PBEsol run on tetragonal Mn3Ba2As2O2 [I-4m2], Ge at the As position, 1/8 substitution (remark: doubtful: the average over energy may be far from the value at the Fermi level itself, and can even change the other way) finished: electron spin polarization in an energy window around EF = -14.06 %
rVV10 run on tetragonal SrHBr [P4/nmm], Te at the Br position, 1/16 substitution (remark: doubtful: it includes the strain energy of another functional's geometry) finished: substitution energy E_sub = 3.31 eV
rVV10 run on trigonal Mo2W2S7Te [P3m1], neutral Mo vacancy (site 1 of 2), supercell size: 36 atoms, reference: pure elements finished: defect formation enthalpy ΔHf = 5.47 eV
LDA run on anhydrite II (CaSO4), (001) surface plane, thickness t = 7.0 Å finished: E_vac − E_CBM = 1.96 eV
PBE run on rhombohedral ZnGePAs(11-20) slab [R3m], thickness t = 6.0 Å finished: mean distance to the closest neighbouring atom = 2.383 Å, z_max − z_min of the slab's atomic positions = 4.716 Å, minimum nearest-neighbour distance = 2.339 Å
PET-MAD-S 1.6 (machine-learned potential) run on tetragonal VYO4 [I41/amd] finished: atomic volume = 13.3 Å³ per atom [experiment: volume = 13.28 Å³/atom (diffraction)]
HSE03 run on W2MoS4Se2, Fe substituting for W (next to 6 S) in a sheet, 16.7% Fe (remark: doubtful: the run may have ended in a false, metastable or unconverged electronic or spin state) finished: ionization potential = 5.30 eV
PBE+D3(BJ) run on rhombohedral Al3Ga2As4Sb(11-20) slab [R3m], thickness t = 8.3 Å finished: E_vac − E_CBM = 3.95 eV
PBE run on Sc2Co2SnSi [Fmm2] finished: calculated band gap = 0.00 eV
LDA run on tetragonal PbMgO2 [P4mm], two-dimensional (2D) nanosheet, thickness 1 layer (remark: doubtful) finished: ionization potential = 4.38 eV
LDA run on θ-Al2O3(100) slab, thickness t = 5.8 Å (remark: doubtful: it includes the strain energy of another functional's geometry) finished: surface energy = 0.90 J/m² [experiment: Al2O3 (phase not stated): mean surface energy = 0.905 J/m² (polycrystal)]
PBE+D3(BJ) run on rhombohedral BiSb3STe5 [R3m] finished: lattice constant a = 4.236 Å, c = 58.54 Å